Computed values

Calculations on Ti₂SiN (space group R3̄m, no. 166) with r²SCAN+rVV10 yield a volume per atom of 12.4 Å³/atom.
Calculations on InGaAl₂NP₃ (space group Cm, no. 8) with DFT (r2SCAN) yield a volume per atom of 19.2 Å³/atom.
Calculations on CuCo₃Al₂ (space group P4/mmm, no. 123) with DFT (r2SCAN) (remark: doubtful) yield a volume per atom of 11.3 Å³/atom.
With PET-OMat-S (machine-learned potential), we obtain for scheelite-type calcium molybdate a volume per atom of 13.4 Å³/atom. Experiment gives it a volume of 12.98 Å³/atom (diffraction).
Calculations on AgCd₂GaSe₄ (space group Cm, no. 8) with SevenNet-0 (machine-learned potential) yield a volume per atom of 28.0 Å³/atom.
Calculations on NbV5Ni2 (space group P-4m2) with DFT-PBEsol yield a volume per atom of 12.9 Å³/atom.
Calculations on InAl₅ (space group P2/m, no. 10) with MACE-MPA-0 (machine-learned potential) yield a volume per atom of 18.0 Å³/atom.
Calculations on KSmS₂ (space group R3̄m, no. 166) with DFT (r2SCAN) yield a volume per atom of 27.3 Å³/atom. Experiment gives it a volume of 26.78 Å³/atom (293 K, diffraction).
Calculations on Ba4HfSn3O12 (space group R-3m) with MACE-MPA-0 (machine-learned potential) yield a volume per atom of 15.7 Å³/atom.
With DFT (r2SCAN), we obtain for MnRhSb (space group F4̄3m, no. 216) a volume per atom of 18.9 Å³/atom. Measurements on it find a volume of 19.34 Å³/atom (diffraction).
With DFT (r2SCAN), we obtain for BaLa4Mg (space group P4/mmm) a volume per atom of 38.6 Å³/atom.
Calculations on RuCo₂Ni (space group P6̄m2, no. 187) with DFT (r2SCAN) yield a volume per atom of 11.6 Å³/atom.
With MACE-MPA-0 (machine-learned potential), we obtain for RuIrNi₂Al₄ (space group R3̄m, no. 166) a volume per atom of 12.9 Å³/atom.
Calculations on cubic strontium stannate with AM05 yield a volume per atom of 13.7 Å³/atom. Measurements on SrSnO3 (Pnma) find a volume of 13.13 Å³/atom (diffraction).
With optB88-vdW, we obtain for Li2O (space group Pnma) a volume per atom of 7.9 Å³/atom. Experimentally, Li2O (Fm-3m) has a volume of 8.22 Å³/atom (diffraction).
Calculations on MoPbO₄ (space group I4₁md, no. 109) with DFT (r2SCAN) yield a volume per atom of 14.4 Å³/atom. In experiments on MoPbO4 (I41/a), the volume is 14.88 Å³/atom (diffraction).
With PET-MAD-S 1.6 (machine-learned potential), we obtain for AgInSeTe (space group Cc) a volume per atom of 30.9 Å³/atom.
With N12, we obtain for CaZnP (space group C2/m, no. 12) a volume per atom of 20.1 Å³/atom.
With DFT (r2SCAN), we obtain for Al4GaP3As2 (space group Cm) a volume per atom of 21.4 Å³/atom.
Calculations on Hf₃Cu (space group P4/mmm, no. 123) with DFT-PBEsol yield a volume per atom of 18.9 Å³/atom.
With r²SCAN+rVV10, we obtain for ReOF₂ (space group C2/m, no. 12) a volume per atom of 13.6 Å³/atom.
Calculations on MnO2 (space group I4/m) with DFT (r2SCAN) (remark: not the ground state) yield a volume per atom of 11.2 Å³/atom. Measurements on MnO2 (I4/m) find a volume of 11.43 Å³/atom (diffraction).
Calculations on Na2YInSe4 (space group P2/m) with hybrid DFT (HSE06) yield a volume per atom of 24.9 Å³/atom.
Calculations on CdHg₃STe₃ (space group Amm2, no. 38) with Stillinger-Weber (force field) yield a volume per atom of 31.3 Å³/atom.